Crystal, Symmetry, System, Functional, Average volume per atom [Å³/atom], expt.
YRuIrGa2, P4/nmm, no spin, PBE, 18, -
KTl₂VO₄, P2₁/m, -, r²SCAN+rVV10, 19, -
Cs₄HgBiP, R3m, -, PBE, 53, -
CrRuO₄, I4₁md, -, r²SCAN+U, 10, -
Rb2PdI6, Fm-3m, -, r²SCAN+rVV10, 38, volume = 38.87 Å³/atom (diffraction)
RbMn4AsTe3, Amm2, -, r²SCAN+rVV10, 31, -
LiMn₂NSe, P4/mmm, -, r2SCAN, 14, -
SiIF5, P1, -, r²SCAN+D4, 19, -
Mg₄P₂Te, R-3m, -, r²SCAN+rVV10, 26, -
KFeF₄ (potassium tetrafluoroferrate(III)), R-3m, -, r2SCAN, 16, KFeF4 (Pmn21): volume = 15.11 Å³/atom (diffraction)
BaWIr₅B₂, P4/mmm, -, PBE, 16, -
KAg₂FeV₂O₈, P-3m1, -, r²SCAN+rVV10, 13, -
LiHSO₄ (lithium bisulfate), P1, -, r²SCAN+rVV10, 10, -
Li3Ga14, R3m, -, r2SCAN, 20, -
FeCoGaSi, F-43m, -, r2SCAN, 11, -
CrNbOF₅, P1, -, r²SCAN+rVV10, 13, -
Ag₄In₃Sn₂, P6₃/mmc, -, r2SCAN, 23, -
Zn₃(SO₄)₂(TeO₃), P1, -, r2SCAN, 14, -
Co3Be2B4, P6/mmm, -, r2SCAN, 8, -
MnGe (manganese monogermanide), P6₃/mmc, -, r2SCAN, 16, -
PbYbF4, I41/amd, -, HSE06, 16, -
LiCu3TiS4, Fmm2, -, r²SCAN+rVV10, 18, -
SrSc2O4, Cmcm, -, PBE, 13, -
Tl₂Pt₃S₄, Fmmm, -, r2SCAN, 23, -
CsCl-type RhIn, -, -, r2SCAN, 16, volume = 16.32 Å³/atom (diffraction)
TcTe₂Cl₁₂, R-3m, -, r²SCAN+rVV10, 40, -
CaAu₂, Imma, -, r2SCAN, 22, volume = 21.88 Å³/atom (diffraction)
KPt₂Ge₂, I4/mmm, -, r2SCAN, 22, -
Ba4Ni3O9, Imm2, -, r²SCAN+U, 14, -
As4O2S3, P21/m, -, r²SCAN+D4, 22, -
Fe₄Ta₂O₉, C2, -, r2SCAN, 11, -
RbSrTaO₄, P4/nmm, -, r2SCAN, 16, -